Computed values

- BaCdZnF6 (Cmc21, #36): r²SCAN average volume per atom 14 Å³/atom
- Ni2ZnGe (Fm-3m): r²SCAN average volume per atom 12 Å³/atom
- NiPtGe (Pnma, #62): r²SCAN average volume per atom 14 Å³/atom
- CaMgAg2 (Fm-3m): r²SCAN average volume per atom 22 Å³/atom
- SnCl2 (P4/nmm, #129): HSE06+D3 average volume per atom 24 Å³/atom; vs lab value: SnCl2 (Pnma): volume = 26.49 Å³/atom (diffraction)
- ZrVGe (I4/mmm, #139): r²SCAN average volume per atom 17 Å³/atom
- MgRh3Te6 (P-31c): r²SCAN average volume per atom 25 Å³/atom
- Mg3I5Cl (P31m, #157): r²SCAN+rVV10 average volume per atom 33 Å³/atom
- CuAuSc2O4 (R-3m, #166): HSE average volume per atom 13 Å³/atom
- Mg5Cu3Sb5 (Imm2): r²SCAN average volume per atom 22 Å³/atom
- RuIr (Pmma, #51): r²SCAN average volume per atom 14 Å³/atom
- demicheleite-(I) (BiSI) (Pnma): r²SCAN+rVV10 average volume per atom 31 Å³/atom; vs lab value: volume = 29.62 Å³/atom (diffraction)
- Ba4IrPt3 (P-3m1, #164): r²SCAN average volume per atom 30 Å³/atom
- LaAl3C3 (Pm-3n, #223): r²SCAN average volume per atom 13 Å³/atom
- Ni5Al3Si7 (C2, #5): BEEF-vdW average volume per atom 14 Å³/atom
- LuN (Fm-3m, #225): GGA-PBE average volume per atom 14 Å³/atom; vs lab value: volume = 13.53 Å³/atom (diffraction)